| Formula | Symmetry | Case | experiment | Method | Remark | Result |
|---|---|---|---|---|---|---|
| rhombohedral GeTe | - | - | shear modulus 20 GPa (resonant ultrasound spectroscopy at room temperature), Young's modulus 50.9 GPa (resonant ultrasound spectroscopy at room temperature) | DFT-PBE | - | modulus of rigidity (Hill average) 24.05 GPa; Young's modulus E in the Hill approximation 58.00 GPa; C11 87.27 GPa; C12 17.59 GPa; C13 18.24 GPa |
| TaP | P-6m2, hexagonal | - | - | SCAN | - | cell volume per atom 15.5 Å³/atom |
| W4S3Se5 | Cm | +3% uniaxial strain along [010] | - | PBE+D3(BJ) | - | lattice parameter along the a axis 25.59 Å; lattice parameter b 3.327 Å; cell length c 5.556 Å; crystallographic density D_x 8.807 g/cm^3; average nearest-neighbor distance ⟨d_NN⟩ 2.456 Å; shortest Se nearest-neighbour distance 2.518 Å |
| SnPb4Ge5 | Imm2, orthorhombic | - | - | DFT-PBEsol | - | cell volume per atom 30.8 Å³/atom |
| Ga2BP3 | Imm2 | -1.5% biaxial strain in the (001) plane | - | HSE06@PBE | - | theoretical electronic band gap 1.39 eV |
| InGa4P3As2 | R3m | -2% biaxial strain in the (10-10) plane | - | DFT-PBEsol | - | theoretical direct gap E_g,dir 0.608 eV |
| SiO2 | P6222, hexagonal | +2.4% equibiaxial strain in (0001), other strain components zero | unstrained SiO2 (phase not stated): band gap 9.0 eV (indirect) | GLLB-SC | - | theoretical electronic band gap 9.22 eV |
| Al2NP | P3m1 | - | - | DFT-PBEsol | - | wavenumber of the lowest-lying optical phonon at the Brillouin zone centre (negative if imaginary) 144.5 cm^-1 |
| YSc3AlN5 | R3m, rhombohedral | - | - | DFT-PBE | - | crystallographic density D_x 4.624 g/cm^3; average nearest-neighbor distance ⟨d_NN⟩ 2.240 Å; lattice parameter along the a axis 3.199 Å; cell length c 38.99 Å; ⟨d⟩ from the Al site to its 6 NNs 2.165 Å |
| CaZrTa2O8 | C2 | -1% biaxial strain in the (100) plane | - | MACE-MPA-0 (machine-learned potential) | - | E(ε) − E(0) 2.428 meV per atom; average of the two in-plane principal stresses (tension taken as positive) -3.266 GPa |
| HfTiN2 | P-6m2, hexagonal | - | - | DFT-PBE | - | enthalpy of formation -1.64 eV per atom |
| V3RhSi2Ge | Pnma, orthorhombic | - | - | DFT-PBE | - | lattice parameter along the a axis 11.35 Å; lattice parameter b 3.390 Å; cell length c 10.22 Å |
| Ba2Al4AsP3 | P21 | -0.5% uniaxial strain along [100] | - | PBE+D4 | - | m_e* 0.49 m₀ |
| BiSbSe3 | - | freestanding sheet | - | rSCAN | doubtful | EA 5.10 eV |
| ScTaO4 | I41/a, tetragonal | - | - | revTPSS | - | m_e* 1.63 m₀ |
| TiSiO4 | Cmmm | - | - | DFT (r2SCAN) | - | theoretical electronic band gap 1.49 eV |
| InGa3S4 | P3m1, trigonal | lattice parameters set to InGa3Se4 values | - | HSE06@PBE | - | theoretical direct gap E_g,dir 1.501 eV |
| TlRbAu2O4 | Amm2, orthorhombic | - | - | DFT (LDA) | doubtful: it relaxed to a cell whose proportions differ from the given one's by over 8% | theoretical direct gap E_g,dir 1.072 eV |
| Y2Si3O9 | P63/mcm | - | - | DFT (LDA) | - | crystallographic density D_x 3.718 g/cm^3; average nearest-neighbor distance ⟨d_NN⟩ 1.716 Å; lattice parameter along the a axis 6.419 Å; cell length c 10.16 Å; ⟨d⟩ from the Y site to its 6 NNs 2.278 Å |
| Ru2Ni | C2/m | - | - | MACE-MPA-0 (machine-learned potential) | - | cell volume per atom 13.0 Å³/atom |
| Ba2SrZr3O9 | Pmm2, orthorhombic | - | - | DFT-PBE | - | theoretical electronic band gap 3.17 eV |
| InGa2N3 | P3m1, trigonal | under biaxial strain of +3% in the (0001) plane | - | DFT-PBEsol | - | m_e* 0.07 m₀ |
| RbKFeF4 | P4/mmm | - | - | PBE+U | - | cell volume per atom 17.5 Å³/atom |
| CoIr3Si4 | Pm | - | - | DFT-PBE | doubtful: it includes the strain energy of another functional's geometry | enthalpy of formation -0.63 eV per atom |
| EuTiCo11 | Imm2, orthorhombic | - | - | PBE+U | - | cell volume per atom 12.7 Å³/atom |
| Zn5S3Te2 | C2 | +3% uniaxial strain along [010] | - | DFT-PBEsol | - | directionally averaged hole effective mass (harmonic mean) 0.292 m₀; E(ε) − E(0) 3.297 meV per atom; σ (uniaxial, tension positive) 1.630 GPa |
| NbSn2O6 | P-3m1, trigonal | - | - | MACE-MPA-0 (machine-learned potential) | doubtful: it relaxed to a cell whose proportions differ from the given one's by over 8% | cell volume per atom 11.9 Å³/atom |
| MgFeO3 | R-3, rhombohedral | - | - | HSEsol | - | net spin moment 0.40 μB/atom |
| Ga2CS | R3m, rhombohedral | - | - | DFT-PBEsol | without LO-TO splitting | maximum zone-center phonon frequency (no LO-TO splitting) 621 cm^-1 |
| Nb2AlC MAX phase | P63/mmc, hexagonal | - | shear modulus 117 GPa, Young's modulus 286 GPa (polycrystal, ultrasonic speeds of sound) | PET-OMat-S (machine-learned potential) | - | modulus of rigidity (Hill average) 98.68 GPa; Young's modulus E in the Hill approximation 245.9 GPa; C11 279.0 GPa; C12 73.18 GPa; C13 122.8 GPa; C33 256.5 GPa |
| Fe2PtNi2 | Cm, monoclinic | under biaxial strain of +1.5% in the (001) plane | - | MACE-MPA-0 (machine-learned potential) | - | cell volume per atom 12.6 Å³/atom |
| CaMg2Pb | P4/mmm | - | - | DFT (r2SCAN) | - | crystallographic density D_x 4.418 g/cm^3; average nearest-neighbor distance ⟨d_NN⟩ 3.171 Å; lattice parameter along the a axis 4.079 Å; cell length c 6.684 Å; ⟨d⟩ from the Ca site to its 14 NNs 3.592 Å |